DFT results

Mg4ZnSe5 [R3m] by BLYP => harmonic mean of the directional hole effective masses 0.470 m_0
V3B4 [Immm], on the lattice of Mo3B4 by LDA => mean density of states in a window of roughly ±0.2 eV centred on E_F 0.505 states/eV per atom
ZrCuIn2 [P4/mmm] by MACE-MPA-0 (machine-learned potential) => wavenumber of the lowest-lying optical phonon at the Brillouin zone centre (negative if imaginary) 41.79 cm-1
CrMo2Pt6Zn3 [Cmmm] by PBEsol (remark: not the ground state) => net spin moment 0.10 μB per atom
YRu2GeSi [I4mm] by PET-OMat-S (machine-learned potential) => arithmetic mean of the Voigt and Reuss shear moduli 67.08 GPa, Young's modulus (Voigt–Reuss–Hill average) 174.0 GPa, C11 241.5 GPa, C12 98.32 GPa, C13 100.9 GPa, C33 204.0 GPa
MgYAl4 [P-3m1] by WC (remark: doubtful: it includes the strain energy of another functional's geometry) => ΔE_f -0.28 eV per atom
MnPbSeTe [P4mm] by rVV10 (remark: not the ground state) => ΔE_f -0.20 eV per atom
Rb2TaSI5 [I4mm] by PET-OMAD-S (machine-learned potential) => volume per atom 38.2 Å³ per atom
tetragonal SRO [I4/mcm], -2% uniaxial strain along [001] by mBEEF => mean density of states in a window of roughly ±0.2 eV centred on E_F 0.252 states/eV per atom, spin polarisation of the electronic states near the Fermi level -93.72 %, max. atomic spin moment m_s 1.402 μ_B, strain energy per atom 3.864 meV atom⁻¹, uniaxial stress (tension positive) -5.203 GPa [expt.: unstrained SrRuO3 (perovskite, Pnma): ordered moment = 1.4 μB (for Ru, neutron diffraction)]
strontium hafnate [Cmcm] by MACE-MPA-0+D3(BJ) (machine-learned potential) => volume per atom 13.5 Å³ per atom
MgPSe3 [R-3] by rVV10 => ΔE_f -0.58 eV per atom
Nb4C3N [Fmm2] by HSE06 => mean density of states in a window of roughly ±0.4 eV centred on E_F 0.506 states/eV per atom, largest normal-mode wavenumber at the simulation cell's Brillouin-zone center 604.3 cm-1, energy relative to the composition-weighted average of NbN and NbC in their P-6m2 forms -14.82 meV atom⁻¹
HgZn4Se2Te3 [R3m] by Stillinger-Weber (force field) (remark: without LO-TO splitting) => top zone-centre optical mode 306 cm-1
Pd3In [Pm-3m] by rev-vdW-DF2 => mean density of states in a window of roughly ±0.2 eV centred on E_F 0.830 states/eV per atom, mean Fermi velocity ⟨v_F⟩ 3.449 10⁵ m/s
MgYSn2 [I4/mmm] by PBEsol => calculated band gap E_g 0.00 eV
Ca2Cu2SiGe [P-6m2] by HISS (remark: doubtful: it relaxed to a cell whose proportions differ from the given one's by over 8%; without LO-TO splitting) => top zone-centre optical mode 315 cm-1
CoCuAl [I4mm], -3.6% uniaxial strain along [110] by PBEsol => calculated band gap E_g 0.00 eV
GaAlSb2 [R3m] by r2SCAN (remark: without LO-TO splitting) => top zone-centre optical mode 322 cm-1
Ca6InGaO2 [Fm-3m], at 4 GPa by PBEsol => wavenumber of the lowest-lying optical phonon at the Brillouin zone centre (negative if imaginary) 37.15 cm-1
ZnHfN2 [I41/amd] by MS0 => effective mass of electrons 0.22 m_0
Hf4NbVC6 [C2/m] by SOGGA11 => volume per atom 11.9 Å³ per atom
Fe7Al2 [P-3m1] by LDA => calculated band gap E_g 0.00 eV
MgCd4Se2Te3 [R3m] by MS2 (remark: doubtful: it includes the strain energy of another functional's geometry) => ΔE_f -0.56 eV per atom
La2Ni2GeAs [P-6m2] by SevenNet-l3i5 (machine-learned potential) => wavenumber of the lowest-lying optical phonon at the Brillouin zone centre (negative if imaginary) 63.50 cm-1
beta-zinc molybdate, -1.5% uniaxial strain along [001] by HSE06 => wavenumber of the lowest-lying optical phonon at the Brillouin zone centre (negative if imaginary) 80.66 cm-1
Cd2SnSiAs4 [I-4] by r2SCAN => harmonic mean of the directional hole effective masses 0.117 m_0
RuCuTi2 [Fm-3m] by optB88-vdW => calculated band gap E_g 0.00 eV
Co4Ti3Fe [Im-3m] by PBEsol => volume per atom 12.1 Å³ per atom
Si6GeC5 [P31m], +1.5% shear strain between [1-100] and [0001] by LDA => strain energy per atom 0.999 meV atom⁻¹, shearing stress 1.866 GPa
Al2CN2O2 [P63/mmc] by r2SCAN => volume per atom 9.8 Å³ per atom
NiC2N2S2 [P-1] by MN15 => max. atomic spin moment m_s 1.513 μ_B [expt.: NiC2N2S2 (C2/m): ordered moment = 1.75 μB (for Ni, 1.5 K, neutron powder diffraction)]
Na2MgSiTe4 [I-42m], on the lattice of Na2MgSiSe4 by r2SCAN+D4 => calculated E_g^dir 0.789 eV